Simulation summary

[PET-MAD-S 1.6 (machine-learned potential)] Li₂TlPO₄ (I4̄2m), uniaxial strain ∥ [100]: -1%: average volume per atom = 12.4 Å³ per atom
[CAM-B3LYP] B3 BeSe, -2.4% biaxial strain parallel to (111): average volume per atom = 16.4 Å³ per atom
[DFT (PBEsol)] Na₂HgSiSeTe₃ (Cm): average volume per atom = 29.9 Å³ per atom
[r2SCAN meta-GGA] Na3TeO3F3 (R3), at 6 GPa: average volume per atom = 12.1 Å³ per atom
[PET-OMat-S (machine-learned potential)] SnSi₂ (I4̄m2), -1% biaxial strain parallel to (001): average volume per atom = 24.8 Å³ per atom
[r2SCAN meta-GGA] GdTeF (P4/nmm): average volume per atom = 21.3 Å³ per atom
[r2SCAN meta-GGA] Ba₄Sb₃AsO₁₄ (C2/m): average volume per atom = 14.4 Å³ per atom
[HISS] In₃Al₂As₃Sb₂ (R3m): average volume per atom = 28.3 Å³ per atom
[PET-OMat-S (machine-learned potential)] ScNb2Al (P4/mmm): average volume per atom = 18.6 Å³ per atom
[PET-OMat-S (machine-learned potential)] MoIr₂Cu (P4/mmm): average volume per atom = 14.2 Å³ per atom
[PET-OMAD-S (machine-learned potential)] B2 PdCu (Pm-3m): average volume per atom = 13.0 Å³ per atom; vs experimental value: volume 13.34 Å³/atom (diffraction)
[MACE-MPA-0 (machine-learned potential)] LiSH (Ama2): average volume per atom = 15.9 Å³ per atom; vs experimental value: volume 15.90 Å³/atom (diffraction)
[r2SCAN meta-GGA] BaSrAuSb (F-43m): average volume per atom = 33.1 Å³ per atom
[r2SCAN meta-GGA] SrZrAu₂Zn₂ (P3̄m1): average volume per atom = 21.6 Å³ per atom
[DFT (PBEsol)] BaSr₂Pb₃SeS₅ (Cm): average volume per atom = 27.6 Å³ per atom
[CHGNet 0.3.0 (machine-learned potential)] SnSi₇ (P3m1), uniaxial strain ∥ [11̄00]: -0.8%: average volume per atom = 22.1 Å³ per atom